First-principles data

IMgScSe2 (P2/m)
functional: GGA-PBE
cell volume per atom: 29.1 Å3/atom

HfZrTiN3 (Imm2), -0.75% uniaxial strain along [100]
functional: SevenNet-l3i5 (machine-learned potential)
cell volume per atom: 11.2 Å3/atom

Al2CuNi (P2/m)
functional: EAM (force field)
remark: doubtful: it relaxed to a cell whose proportions differ from the given one's by over 8%
cell volume per atom: 14.2 Å3/atom

β-silicon nitride (P6_3/m), under uniaxial strain of -0.8% in the [0001] direction
functional: GFN1-xTB (tight binding)
cell volume per atom: 11.3 Å3/atom
experiment: unstrained Si3N4 (P63/m): volume 10.39 Å³/atom (200 K, diffraction)

SnGeSi2O8 (Pmmm)
functional: GGA-PBEsol
cell volume per atom: 9.4 Å3/atom

Ga5P3Sb2 (R3m)
functional: r²SCAN
cell volume per atom: 23.5 Å3/atom

Mo3N2W (Imm2)
functional: LAK
cell volume per atom: 12.5 Å3/atom

Bi3Te2S (P-3m1)
functional: PBE+D3(BJ)
cell volume per atom: 31.3 Å3/atom

Co4LuY (F-43m), under uniaxial strain of +1% in the [110] direction
functional: GGA-PBE
cell volume per atom: 15.0 Å3/atom

body-centered cubic ruthenium
functional: PET-OMat-S (machine-learned potential)
cell volume per atom: 14.3 Å3/atom
experiment: Ru (P63/mmc): volume 13.57 Å³/atom (diffraction)

GaInSeTe2 (R3m)
functional: LDA
cell volume per atom: 25.9 Å3/atom

CoCuLa2Sb4 (P-4m2), (001) plane strained biaxially by +1.5%
functional: MACE-MPA-0 (machine-learned potential)
cell volume per atom: 25.4 Å3/atom

KRu4O8 (I4/m)
functional: PET-OMat-S (machine-learned potential)
cell volume per atom: 12.2 Å3/atom
experiment: volume 11.75 Å³/atom (diffraction)

Al2ClSb (R-3m)
functional: PET-OMat-S (machine-learned potential)
cell volume per atom: 24.8 Å3/atom

Ga2Hg3Zn3 (Amm2)
functional: MACE-MPA-0 (machine-learned potential)
cell volume per atom: 20.8 Å3/atom

Mn6PdRu (P-6m2), (0001) plane strained biaxially by +0.75%
functional: MACE-MPA-0 (machine-learned potential)
cell volume per atom: 12.9 Å3/atom

Li3Cu3PAs (P3m1), +2% uniaxial strain along [1-100]
functional: GGA-PBEsol
cell volume per atom: 13.4 Å3/atom

tin dioxide (SnO2) (P3_221)
functional: GGA-PBE
cell volume per atom: 18.3 Å3/atom
experiment: SnO2 (P42/mnm): volume 11.92 Å³/atom (diffraction)

Br2Cr2OS (Pmm2)
functional: rev-vdW-DF2
cell volume per atom: 20.2 Å3/atom

cadmium tetraphosphide (CdP4) (P2_1/c)
functional: SevenNet-0 (machine-learned potential)
cell volume per atom: 20.9 Å3/atom
experiment: volume 20.67 Å³/atom (diffraction)

GeO8SiSn2 (Cmm2), under uniaxial strain of -1.5% in the [001] direction
functional: GGA-PBEsol
cell volume per atom: 10.3 Å3/atom

MnTa2V (P2/m), (001) plane strained biaxially by -2%
functional: vdW-DF-cx
cell volume per atom: 14.6 Å3/atom

CdS2Zn (P3m1), (11-20) plane strained biaxially by +1.5%
functional: GGA-PBEsol
cell volume per atom: 22.3 Å3/atom

Bi2ClNY2 (P3m1)
functional: r²SCAN+D3(BJ)
cell volume per atom: 24.5 Å3/atom

Ti2Si3C3Sn2 (P3m1)
functional: GGA-PBEsol
cell volume per atom: 15.2 Å3/atom

La3Mo2N3O4 (I-4m2)
functional: PET-OMAD-S (machine-learned potential)
cell volume per atom: 13.5 Å3/atom

In2Ga3AlSb6 (Pmm2), +1.2% biaxial strain in the (100) plane
functional: GGA-PBEsol
cell volume per atom: 31.1 Å3/atom

zirconium disulfide (ZrS2) (P4_2/nmc)
functional: GFN1-xTB (tight binding)
cell volume per atom: 21.0 Å3/atom

HfNi6Ta (P-6m2), (11-20) plane strained biaxially by -1%
functional: MACE-MPA-0 (machine-learned potential)
cell volume per atom: 12.5 Å3/atom

O5TiW (Pmn2_1), (001) plane strained biaxially by -1.2%
functional: GGA-PBE
cell volume per atom: 13.4 Å3/atom

N3NbTiV (Imm2), under uniaxial strain of -1.5% in the [100] direction
functional: SevenNet-l3i5 (machine-learned potential)
cell volume per atom: 9.8 Å3/atom

BaSrFeBiSe6 (F-43m), at 1 GPa
functional: GGA-PBE
cell volume per atom: 28.0 Å3/atom